Computed values

formula; symmetry; case; functional; remark; mean atomic volume [Å3/atom]; experimental value
YZr₃; Pm3̄m; -; revPBE; -; 25.5; -
Sr2MnO4; I4/mmm; -; PBEsol; not the ground state; 12.6; volume = 12.80 Å³/atom (diffraction)
zinc-blende NbN; F-43m; -; PBE; -; 13.5; NbN (Fm-3m): volume = 10.50 Å³/atom (diffraction)
SiSn; P3m1; -; vdW-DF2; -; 31.0; -
CsInPb₂F₆; R3; -; PBE; -; 22.6; -
RuW₇; Im3̄m; uniaxial strain ε = +1.6% along [111]; GFN1-xTB (tight binding); -; 16.9; -
ordered Sn₀.₅Ge₀.₅; P6₃mc; -; LDA; -; 27.7; -
TiMoCN; P3m1; uniaxial strain ε = -0.5% along [0001]; SevenNet-l3i5 (machine-learned potential); -; 10.4; -